LaRh$_{2}$As$_{2}$ (P4/nmm) by DFT (PBE) => volume 19 Å3/atom
paraelectric lithium niobate, +3% biaxial strain in the (0001) plane by rev-vdW-DF2 => volume 11 Å3/atom; vs expt.: unstrained LiNbO3 (R-3c): volume = 10.29 Å³/atom (diffraction)